Computed values

PET-OMat-S (machine-learned potential) predicts that Zn4CdSe3Te2 [Imm2] has a lowest optical phonon at the zone centre (negative if imaginary) of 36.13 cm⁻¹, a mean lattice thermal conductivity at 300 K of 4.919 W/(m K) and a mean lattice thermal conductivity at 300 K with a single isotope of each element of 5.042 W/(m K).
MACE-MPA-0 (machine-learned potential) gives Zn4YCd [P6/mmm] a volume of 18.7 Å³ per atom.
PET-MAD-S 1.6 (machine-learned potential) predicts that fcc Ag (-1% uniaxial deformation along [110]) has an energy relative to the unstrained cell of 0.502 meV/atom and a uniaxial stress, positive in tension of -0.938 GPa.
When unstrained MgSiO3 (R-3) is measured, the highest zone-centre phonon is 802 cm⁻¹ (powder, 293 K, Raman spectroscopy). rigid-ion Morse (force field) gives high-pressure clinoenstatite (MgSiO3) [C2/c] (-2.25% biaxial strain in (001), no Poisson relaxation) (remark: without LO-TO splitting) a highest zone-center phonon frequency of 1022 cm⁻¹.
r²SCAN+SOC predicts that Al2InNP2 [Cm] has a volume of 18.0 Å³ per atom.
DFT (r2SCAN) gives V4NbZr [F-43m] (ε = +1% along [111], all other strain components zero) (remark: without LO-TO splitting) a highest zone-center phonon frequency of 278 cm⁻¹.
DFT (PBEsol) gives TiMn2O6 [P-31m] (remark: not the ground state) a lowest optical phonon at the zone centre (negative if imaginary) of 221.4 cm⁻¹.
DFT (PBEsol) gives TiMnF6 [Fm-3m] (-1% uniaxial deformation along [111]) a net magnetic moment of 0.62 μB per atom.
mBJ predicts that NaClF2 [P6_3/mmc] has a theoretical smallest direct gap of 5.234 eV.
Experimentally, unstrained InSb (F-43m) has a volume of 33.85 Å³/atom (diffraction). vdW-DF3-opt1 predicts that InSb-I ((111) in-plane biaxial strain of +3%) has a volume of 36.3 Å³ per atom.
optPBE-vdW predicts that ZrVS3Se [Cm] has a net magnetic moment of 0.17 μB per atom.
DFT (r2SCAN) gives SnTaBa2O6 [P4/mmm] (at 16 gigapascals) a lattice constant a of 4.015 Å, a lattice constant c of 8.071 Å, a density of 8.553 g/cm³, a mean distance to the nearest neighbour of 2.168 Å, a shortest distance from O to its first shell of neighbours of 1.987 Å and a longest distance from O to its first shell of neighbours of 2.008 Å.
hybrid DFT (HSE06) predicts that MgHg2O3 [P-3m1] has a theoretical band gap of 0.00 eV.
PET-OMAD-S (machine-learned potential) gives Ca2BN2I [R-3m] a volume of 19.6 Å³ per atom.
rVV10 gives SnAs [C2/m] a highest zone-centre vibration of the computed cell of 210.9 cm⁻¹.
BEEF-vdW predicts that Zr3Hf3C [P1] has a formation energy of -0.24 eV per atom.
DFT (r2SCAN) gives HgCs2Br [Cmcm] a density of states within about 0.4 eV of the Fermi level of 0.434 states/eV per atom.
hybrid DFT (HSE06) gives GaLuRb2Br3Cl3 [P1] a volume of 34.9 Å³ per atom.
When Sn2Ir (Fm-3m) is measured, the volume is 21.22 Å³/atom (diffraction). PET-OMat-S (machine-learned potential) gives Sn2Ir [Fm-3m] a volume of 22.2 Å³ per atom.
DFT (r2SCAN) gives PdMoSe4 [P2_1/c] a formation energy of -0.32 eV per atom.
DFT (r2SCAN) gives Al3AsSb2 [Imm2] a longest distance from As to its first shell of neighbours of 2.517 Å.
PBEsol+DMFT gives Al2TiSi [I4/mmm] a theoretical band gap of 0.00 eV.
hybrid DFT (HSE06) predicts that CsCl2 [C2/m] has a theoretical band gap of 3.46 eV.
As measured, ZnPt (P4/mmm) has a volume of 14.40 Å³/atom (diffraction). optB88-vdW gives ZnPt [Pm-3m] a volume of 14.8 Å³ per atom.